r2SCAN gives CsRbK₂Sr₄Bi₄ (space group I4mm, #107) a V/N of 47.8 Å³/atom.

PET-OMat-S (machine-learned potential) predicts that Nb7Mo (space group I4/mmm) has a V/N of 17.9 Å³/atom.

r2SCAN gives Mn2Ni4PtPd (space group Pmmm) (+2.25% biaxial strain in the (001) plane) a V/N of 12.8 Å³/atom.

PBEsol gives Al₂BAs₃ (space group Imm2, #44) a V/N of 19.5 Å³/atom.

PET-MAD-S 1.6 (machine-learned potential) gives HgSiSe (space group P3m1, #156) (external pressure of 3 GPa) (remark: doubtful: it relaxed to a cell whose proportions differ from the given one's by over 8%) a V/N of 21.9 Å³/atom.

r2SCAN gives GaSc₃N₃As (space group P3m1, #156) a V/N of 16.2 Å³/atom.

PET-OMAD-S (machine-learned potential) gives InAlPAs (space group Pmm2, #25) (external pressure of 3 GPa) a V/N of 23.1 Å³/atom.

PET-OMat-S (machine-learned potential) predicts that Ta2Ir5Co (space group Amm2) (-0.5% biaxial strain in the (001) plane) has a V/N of 14.6 Å³/atom.

SevenNet-0 (machine-learned potential) predicts that RbZnCO₃F (space group P-6m2, #187) has a V/N of 13.8 Å³/atom.

r²SCAN+rVV10 gives digallium tetrabromide (space group C2/m, #12) a V/N of 31.4 Å³/atom.

r2SCAN gives Cd₆TeSe₅ (space group P1, #1) a V/N of 26.5 Å³/atom.

HSEsol gives Mn₅Co₆Ga (space group Cmmm, #65) (remark: doubtful: the cell isn't fully relaxed) a V/N of 12.6 Å³/atom.

r²SCAN+D4 gives C4H8N2O3 (space group P21) (at 3 GPa) a V/N of 7.1 Å³/atom. When C4H8N2O3 (P21) at ambient pressure is measured, the volume is 8.03 Å³/atom (90 K, diffraction).

PET-OMat-S (machine-learned potential) predicts that Au₃Cd (space group I4/mmm, #139) (uniaxial strain ε = +1% along [110]) has a V/N of 18.6 Å³/atom. As measured, unstrained Au3Cd (P4/mmm) has a volume of 17.46 Å³/atom (diffraction).

PET-OMat-S (machine-learned potential) predicts that CsBiSSe (space group R3m) (+0.8% biaxial strain in the (0001) plane) has a V/N of 33.4 Å³/atom.

LDA predicts that silicon ditelluride (space group I4/mcm, #140) has a V/N of 25.5 Å³/atom.

MACE-MPA-0 (machine-learned potential) predicts that Ni₂Fe₂Co₂Pd (space group Pm, #6) (Pm site ordering, fraction of unlike pairs = 46%) has a V/N of 12.0 Å³/atom.

HSE06 gives Ti₂Fe₂Ir₂SnAl (space group P-4m2, #115) a V/N of 14.1 Å³/atom.

r²SCAN+D3(BJ) gives C₁₂H₈N₄O₂ (space group C2/m, #12) a V/N of 9.4 Å³/atom. When it is measured, the volume is 9.90 Å³/atom (173 K, diffraction).

SevenNet-0 (machine-learned potential) predicts that iron hemiboride (space group I4/mcm, #140) (-1.2% biaxial strain parallel to (001)) has a V/N of 8.9 Å³/atom. Measurements on unstrained Fe2B (I4/mcm) find a volume of 9.24 Å³/atom (diffraction).

PET-OMat-S+D3(BJ) (machine-learned potential) predicts that krypton (space group Fm-3m, #225) has a V/N of 51.9 Å³/atom.

r²SCAN+rVV10 gives Mo3VS8 (space group P63/mmc) a V/N of 17.7 Å³/atom.

PBEsol predicts that Cd₃S₂Te (space group P-3m1, #164) has a V/N of 21.9 Å³/atom.

LDA gives NbMnNiAl (space group F-43m) a V/N of 12.8 Å³/atom.